r2SCAN predicts that Sr2BiO2 (I4/mmm) has a frequency of the lowest Γ-point optical mode (negative values denote imaginary frequencies) of 23.82 cm⁻¹.

PBEsol predicts that ZrTiAs2O (C2/m) has a density of states within about 0.2 eV of the Fermi energy of 0.228 states/eV per atom.

PBEsol gives AlCdAsSe (#160) (biaxial ε_∥ = -1%, (0001) plane) a total energy per atom referenced to zero strain of 1.855 meV per atom and an average of the two in-plane principal stresses (tension taken as positive) of -1.171 GPa.

LDA gives HfSnSSe3 (Cm) (remark: without LO-TO splitting) a highest-frequency Γ mode without LO–TO splitting of 295 cm⁻¹.

optB88-vdW predicts that Ti₄SbN₂S (#187) (in the unit cell of Ti₄AsN₂S) has a density of states within about 0.2 eV of the Fermi energy of 0.404 states/eV per atom.

PBEsol gives Pb₃Si₄Ge₇ (#160) (in the unit cell of Sn₃Si₄Ge₇) a density of states within about 0.4 eV of the Fermi energy of 0.189 states/eV per atom.

HSE06+D3 predicts that AuCOBr (#31) (in the unit cell of CuCOBr) (remark: without LO-TO splitting) has a highest-frequency Γ mode without LO–TO splitting of 2202 cm⁻¹.

r2SCAN-L predicts that PdRuAl₂ (#225) (remark: doubtful) has a mean Fermi speed of 4.980 10⁵ m/s.

PBEsol gives TlMgP (#129) a frequency of the lowest Γ-point optical mode (negative values denote imaginary frequencies) of 50.00 cm⁻¹.

HSE06 predicts that Ga₅InB₂N₈ (#160) has a calculated E_g of 2.15 eV.

r2SCAN predicts that GaAuYMg (#216) has a formation energy from the elements of -0.68 eV atom⁻¹.

r2SCAN predicts that ScNaAs₂O₇ (#5) has a frequency of the lowest Γ-point optical mode (negative values denote imaginary frequencies) of 25.65 cm⁻¹, a relative permittivity ε_r (electronic contribution, averaged over directions) of 3.131 and a directionally averaged long-wavelength refractive index of 1.769.

optB86b-vdW predicts that Al₃CuPtRu (#139) (remark: doubtful: it includes the strain energy of another functional's geometry) has a formation energy from the elements of -0.66 eV atom⁻¹.

CHGNet 0.3.0 (machine-learned potential) gives WNi4 (I4/m) (+2% uniaxial strain along [100], other dimensions held) a total energy per atom referenced to zero strain of 3.852 meV per atom and a uniaxial normal stress (compression negative) of 5.471 GPa.

HSE06 predicts that Ga₆InP₇ (#160) (biaxial ε_∥ = +2%, (0001) plane) has a V/N of 21.8 A^3/atom.

mBEEF gives Ag₃YP (#99) (in the unit cell of YPt₃P) a density of states within about 0.2 eV of the Fermi energy of 0.311 states/eV per atom.

r2SCAN gives Cu₄ZrLi (#216) (strained +4.5% in shear between [110] and [001]) a frequency of the lowest Γ-point optical mode (negative values denote imaginary frequencies) of 112.6 cm⁻¹.

BLYP predicts that InGaZnO4 (R3m) (+4.5% shear strain between [0001] and [11-20]) has a calculated direct band gap of 0.975 eV. In experiments on unstrained InGaZnO4 (R-3m), the band gap is 3.27 eV (powder, optical gap).

r2SCAN predicts that MgCu2SiS4 (I-42m) (+0.75% biaxial strain in the (001) plane) has a frequency of the lowest Γ-point optical mode (negative values denote imaginary frequencies) of 86.54 cm⁻¹, a relative permittivity ε_r (electronic contribution, averaged over directions) of 6.052, a directionally averaged long-wavelength refractive index of 2.460 and an optical anisotropy Δn (n_e − n_o) of 0.073.

EAM (force field) predicts that AlCu₄Ti (#65) has a frequency of the lowest Γ-point optical mode (negative values denote imaginary frequencies) of -54.30 cm⁻¹.

HSE06 predicts that Bi₃K₃Te₂SSe₃ (#8) has a unit-cell parameter a of 7.518 angstrom, a unit-cell edge length b of 13.05 angstrom, a c lattice constant of 8.286 angstrom, a crystal density of 5.447 g/cm^3, a mean nearest-neighbor separation of 3.011 angstrom and a β (conventional cell) of 107.9 °.

PBEsol predicts that ZnCu₂Br₄ (#121) has a Debye temperature Θ_D from the average sound velocity of 172.1 K.

r2SCAN gives ZnAg₂Cl₄ (#82) a V/N of 25.6 A^3/atom.

PBEsol gives La₄Se₃SCl₄ (#6) (biaxial ε_∥ = -1.2%, (001) plane) a calculated E_g of 1.22 eV.

mBEEF gives Rb₂CsSbF₆ (#146) a calculated direct band gap of 4.659 eV.

LDA+SOC gives AlCdRhIr (#216) a frequency of the lowest Γ-point optical mode (negative values denote imaginary frequencies) of 158.1 cm⁻¹.

PET-OMat-S (machine-learned potential) gives MgZnSn2As4 (I-4) (+2% biaxial strain in the (100) plane, other dimensions held) a frequency of the lowest Γ-point optical mode (negative values denote imaginary frequencies) of 60.97 cm⁻¹.

MACE-MPA-0 (machine-learned potential) gives La₃As₂S (#164) an elastic stiffness c44 of 53.45 GPa, a Hill-averaged Poisson ratio of 0.252, a speed of sound (longitudinal, polycrystalline) of 4.569 km s⁻¹, a transverse acoustic velocity v_T in polycrystalline form of 2.630 km s⁻¹ and a Debye temperature Θ_D from the average sound velocity of 285.8 K.

r2SCAN predicts that SnSiGe₂ (#160) has a density of states within about 0.2 eV of the Fermi energy of 0.021 states/eV per atom.

r2SCAN predicts that NbTaP₂ (#25) (biaxial ε_∥ = -1.5%, (010) plane) (remark: without LO-TO splitting) has a highest-frequency Γ mode without LO–TO splitting of 412 cm⁻¹.

r2SCAN predicts that KPS₂ (#164) has a formation energy from the elements of -0.43 eV atom⁻¹.

PBEsol+SOC predicts that PtMn₂W (#123) (under uniaxial strain of +1.6% in the [110] direction, other dimensions fixed) has a net magnetic moment μ of 0.50 μB per atom.